DFT results

PBEsol gives monoclinic In₂TlNaICl₃ (Pm, monoclinic) a hole mass (harmonic mean over directions) of 1.946 m_e, a shear modulus (Hill average) of 7.51 GPa, a Young's modulus (Hill average) of 19.80 GPa, a Poisson's ratio (Hill average) of 0.319 and a longitudinal speed of sound in a polycrystal of 2.410 km/s. PBEsol gives orthorhombic In₄Rh₆NbTi (Cmmm, orthorhombic) (remark: without LO-TO splitting) a highest zone-center phonon of 299 cm-1. rev-vdW-DF2 predicts that monoclinic Pt₃MnSe₈ (C2/m, monoclinic) has a volume of 20.5 Å³/atom. SevenNet-l3i5 (machine-learned potential) gives hexagonal Os₂BC (P6̄m2, hexagonal) a formation energy of 0.29 eV/atom. LDA gives trigonal NiRbO₆I (P312, trigonal) (at 6 GPa) a hole mass (harmonic mean over directions) of 3.314 m_e. rSCAN predicts that AuAgPd2In2 (P3m1) has a density of states within about 0.2 eV of the Fermi level of 0.364 states/eV per atom. r2SCAN gives monoclinic LiAs₃O₈ (C2/m, monoclinic) (+3% biaxial strain in the (001) plane, other dimensions held) a mean distance to the nearest neighbour of 1.735 Å, a shortest distance from O to its first shell of neighbours of 1.625 Å and a longest distance from O to its first shell of neighbours of 1.875 Å. PET-OMAD-S (machine-learned potential) gives MgTiCu4 (F-43m) a longitudinal speed of sound in a polycrystal of 5.417 km/s, a transverse speed of sound in a polycrystal of 2.954 km/s and an elastic Debye temperature of 413.8 K. PBEsol gives trigonal Cd₃STe₂ (P3m1, trigonal) a volume of 30.9 Å³/atom. PBEsol predicts that monoclinic Co₂CaBaO₈ (C2, monoclinic) (on the lattice of BaCaIr2O8) has a magnetic moment of 0.33 μB/atom. r2SCAN gives monoclinic Cd₂ZnCo₂La₄ (Pm, monoclinic) a density of states within about 0.2 eV of the Fermi level of 0.750 states/eV per atom. AM05 gives tetragonal Al₈NiCoRh₆ (I4/mmm, tetragonal) (+3% biaxial strain in the (001) plane, other dimensions held) a density of states within about 0.4 eV of the Fermi level of 0.413 states/eV per atom. AM05 predicts that half-Heusler PbPtHf has a hole mass (harmonic mean over directions) of 0.301 m_e, a shear modulus (Hill average) of 59.31 GPa, a Young's modulus (Hill average) of 156.2 GPa, an elastic constant C11 of 212.1 GPa and an elastic constant C12 of 106.8 GPa. PBEsol predicts that hexagonal PbSi₄O₉ (P6̄c2, hexagonal) has a volume of 12.0 Å³/atom. LDA gives tetragonal LiO₂Br (P4₂/ncm, tetragonal) (-1.2% biaxial strain in the (001) plane) (remark: doubtful: it relaxed to a cell whose proportions differ from the given one's by over 8%) a volume of 12.2 Å³/atom. MACE-MPA-0 (machine-learned potential) predicts that Cr3Si-type PtNb₃ has a volume of 17.5 Å³/atom. Experiment gives it a volume of 17.13 Å³/atom (diffraction).